Calculated properties

Compound  Symmetry  Method  Compression modulus [GPa]  experiment
Mg6RhPt  I4/mmm  DFT (r2SCAN)  59  -
La2Co3Si5  Ibam  DFT (r2SCAN)  126  -
CaY3In2  Pmma  DFT (r2SCAN)  51  -
Ca6AgAl  I4/mmm  DFT (r2SCAN)  24  -
Sc6GaTe5  C2/m  r2SCAN+rVV10  67  -
ruthenium monoboride (RuB)  I41md  DFT (r2SCAN)  319  RuB (P-6m2): bulk modulus = 261 GPa (powder)
Sb8Te3  R-3m  r2SCAN+rVV10  36  -
CuMnCrS4  Imma  DFT (r2SCAN)  93  -
HfAg3  P4/nmm  DFT (r2SCAN)  103  -
IrPtCuAl  F-43m  DFT (r2SCAN)  236  -
Gd4Al4O11  P1  DFT (r2SCAN)  179  -
Sr2Sc2Ge2O  I4/mmm  DFT (r2SCAN)  62  -